DFT results

When the dilute limit of Sr doping in α-pentatantalum trisilicide is calculated with r2SCAN, the solution enthalpy ΔH$_{sol}$ of strontium is 3.43 eV, the solution energy of Sr at the solubility limit is 4.01 eV and the volume change per Sr solute atom is 12.7 Å3.
We ran r2SCAN+U on CrGeO$_4$ (space group Cmmm) and found that its magnetic moment is 0.33 μB per atom.
When RbSeS$_4$ (11$\bar{1}$) (space group P$\bar{1}$) is calculated with r2SCAN+rVV10 (remark: perhaps lowered by a distortion), the specific surface energy is 0.20 J/m^2.
We ran r2SCAN on cerium tetraboride (space group P4/mbm) and found that its shear modulus is 176 GPa and its elastic modulus (E) is 398 GPa.
We ran r2SCAN on a dilute Li solute in LiCo11Ga24 (space group I4/mmm) (remark: with the Li on Ga) and found that its dopant heat of solution ΔH$_{sol}$ is -0.19 eV, its dopant solution enthalpy ΔH$_{sol}$ at the solid solubility limit is 0.35 eV and its dopant relaxation volume is -0.3 Å3.
We ran r2SCAN on Cu6GeWS8 (space group P63mc) and found that its magnetic moment is 0.00 μB per atom.
When Hf$_2$NbC$_3$ (space group Pnma) is calculated with r2SCAN, the bulk modulus is 268 GPa.
When CuCdIn$_4$ (space group I422) is calculated with r2SCAN+rVV10, the shear modulus is 18 GPa and the elastic modulus (E) is 49 GPa.
We ran DD-r2SCANH with spin-orbit coupling on Ca$_2$Bi$_{10}$O$_{17}$ (space group P1) and found that its smallest vertical gap relative to the band gap E$_g$, both from DD-r2SCANH is 0.05 eV.
We ran r2SCAN on Ti$_2$Ni$_3$Zn (0001) (space group P6$_3$/mmc) and found that its workfunction is 3.70 eV.
When MgTiGa$_2$ (space group P4/mmm) is calculated with r2SCAN, the heat of formation is -0.29 eV/atom.
We ran HSE06 on Ga$_4$GeSb$_2$Se (space group I$\bar{4}$2m) and found that its theoretical energy band gap is 0.65 eV.
When ZnSnAsP (010) (space group Cc) (slab: large) is calculated with the study of adsorption in HSE06 (starting from r2SCAN's structures), the adsorption energy E$_{ads}$ of CO calculated with the HSE06 hybrid functional is -0.54 eV.
When TlTaWO$_6$ (space group Ima2) is calculated with r2SCAN+rVV10, the heat of formation is -2.48 eV/atom.
We ran r2SCAN on Cd$_3$(BO$_3$)(PO$_4$) (space group Pna2$_1$) and found that its volumetric mass density is 5.45 g/cm³, its energy relative to competing phases is -12 meV atom⁻¹ and its crystal binding energy relative to isolated atoms is 4.72 eV/atom.
When Nd$_4$O$_4$Se$_3$ (space group Amm2) is calculated with HSE06 (remark: 4f levels left out), the theoretical energy band gap is 2.18 eV. Experimentally, it has an optical gap of 1.9 eV (roughly, at an unstated temperature, by diffuse reflectance).